Q: What does HSE06 give for a 2D form of SnGeSb₄Te₈?
A: The electron affinity is 4.19 eV.

Task: estimate the rSCAN result for a 2D form of Ni₂SeTe (uniaxial Δa/a_0 = +2.4%, with a the shortest lattice vector).
Answer: density of states within about 0.2 eV of the Fermi level 0.849 states/eV per atom

Q: What does PW91 give for CaF2-type NiSi₂ (under an applied pressure of 9 GPa)?
A: The volume is 12.8 Å³/atom.
Experiment gives NiSi2 (Fm-3m) at ambient pressure a volume of 13.17 Å³/atom (diffraction).

Task: estimate the LAK result for NaTaS3 (Amm2).
Answer: calculated smallest direct gap 1.419 eV

Q: What does rev-vdW-DF2 give for MoReS₄ (P6̄m2)?
A: The volume is 17.6 Å³/atom.

Q: What does EAM (force field) give for Fe4Co3Pt (P4/mmm) (remark: doubtful: it relaxed to a cell whose proportions differ from the given one's by over 8%)?
A: The lowest optical phonon at the zone centre (negative if imaginary) is 89.76 cm⁻¹.

Q: What does PBE give for WMoO₆ (P2₁) (+2% equibiaxial strain in (001)) (remark: doubtful)?
A: The mean electron mass is 0.45 m_e.

Q: What does MACE-MPA-0 (machine-learned potential) give for ZrHf₅C₆ (C2/m)?
A: The lowest optical phonon at the zone centre (negative if imaginary) is 138.7 cm⁻¹.

Q: What does GLLB-SC give for Sc₂InN₃ (P3̄m1)?
A: The hole mass (harmonic mean over directions) is 0.508 m_e.

Task: estimate the PW91 result for fluorite ZrO₂.
Answer: calculated smallest direct gap 3.769 eV
In the lab, ZrO2 (monoclinic, P21/c) shows a smallest direct gap of 5.3 eV (electron energy loss spectroscopy).

Task: estimate the LDA result for WTaAl10 (P312) (remark: doubtful).
Answer: density of states within about 0.4 eV of the Fermi level 0.280 states/eV per atom

Q: What does PET-OMat-S (machine-learned potential) give for NiCu₂Al (P2/m) (-0.5% equibiaxial strain in (001))?
A: The energy relative to the unstrained cell is 0.573 meV/atom and the mean in-plane stress, positive in tension is -1.544 GPa.